FeB-type ZrSi: calculated and measured properties

### Formation energy
| source | value | notes |
|---|---|---|
| measured | -37 kcal/mol, or -0.802 eV/atom | formation enthalpy, FeB type, 298 K |
| measured | -35 kcal/mol, or -0.759 eV/atom | formation enthalpy, B27 orthorhombic |
| measured | -35.3 kcal/mol, or -0.765 eV/atom | formation enthalpy, B27, 298 K |
| rVV10 | -0.83 eV/atom | calculated |
| revPBE+D3 | -1.102 eV/atom | calculated |
| BEEF-vdW | -0.929 eV/atom | calculated |
| DFT (r2SCAN) | -0.98 eV/atom | calculated |
| vdW-DF3-opt2 | -0.955 eV/atom | calculated |
| r²SCAN-L | -0.887 eV/atom | calculated |
| MACE-MPA-0 (a learned potential that was trained on PBE), at its own relaxed structure and not DFT's | -0.949 eV/atom | calculated |
| HSE06+D3 | -1.156 eV/atom | calculated |
| PBE+D2 | -0.953 eV/atom | calculated |
| PBE+D3 | -1.04 eV/atom | calculated |
| optB86b-vdW | -0.954 eV/atom | calculated |
| DFT-PBE | -0.945 eV/atom | calculated |
| DFT-PBEsol | -1.026 eV/atom | calculated |
| hybrid DFT (HSE06) | -1.037 eV/atom | calculated |

### Resistivity at 300 K
| source | value | notes |
|---|---|---|
| measured | 49.4 μΩ cm | B27 |
| phonons alone in r²SCAN, at 300 K | 19.72 μΩ cm | calculated |
| DFT (r2SCAN) | 19.77 μΩ cm | calculated |
| DFT-PBEsol | 19.1 μΩ cm | calculated |

### Volume
| source | value | notes |
|---|---|---|
| measured | 17.41 Å³/atom | diffraction |
| revTPSS | 17.39 Å³/atom | calculated |
| DFT (r2SCAN) | 17.66 Å³/atom | calculated |
| DFT-PBE | 17.76 Å³/atom | calculated |
| optB88-vdW | 17.83 Å³/atom | calculated |
| r²SCAN0 | 17.45 Å³/atom | calculated |
| PET-OMat-S (machine-learned potential) | 17.72 Å³/atom | calculated |
| PBE0 | 17.46 Å³/atom | calculated |
| DFT-PBEsol | 17.3 Å³/atom | calculated |
| PET-MAD-S 1.6 (machine-learned potential) | 17.7 Å³/atom | calculated |
| PBE+D3 | 17.16 Å³/atom | calculated |
| DFT (LDA) | 16.92 Å³/atom | calculated |
| hybrid DFT (HSE06) | 17.49 Å³/atom | calculated |
| revPBE | 17.97 Å³/atom | calculated |
| optPBE-vdW | 17.96 Å³/atom | calculated |

### Band gap
| source | value | notes |
|---|---|---|
| measured | 0 eV | B27, metallic, no gap |
| BLYP | 0.00 eV | calculated |
| r²SCAN+SOC | 0.00 eV | calculated |
| hybrid DFT (HSE06) | 0.00 eV | calculated |
| TM | 0.00 eV | calculated |
| DFT (r2SCAN) | 0.00 eV | calculated |
| rSCAN | 0.00 eV | calculated |
| vdW-DF-cx | 0.00 eV | calculated |
| OFR2 | 0.00 eV | calculated |
| RPBE | 0.00 eV | calculated |
| DFT-PBE | 0.00 eV | calculated |
| DFT (LDA) | 0.00 eV | calculated |
| DFT-PBEsol | 0.00 eV | calculated |
| optB86b-vdW | 0.00 eV | calculated |
| PBE+D2 | 0.00 eV | calculated |

### Density
| source | value | notes |
|---|---|---|
| measured | 5.56 g/cm³ | B27 orthorhombic |
| measured | 5.6 g/cm³ | - |
| measured | 5.65 g/cm³ | FeB type, x-ray |
| measured | 5.66 g/cm³ | FeB type |
| DFT-PBEsol | 5.723 g/cm³ | calculated |
| DFT (r2SCAN) | 5.61 g/cm³ | calculated |
| DFT (LDA) | 5.855 g/cm³ | calculated |
| DFT-PBE | 5.577 g/cm³ | calculated |
| r²SCAN+rVV10 | 5.64 g/cm³ | calculated |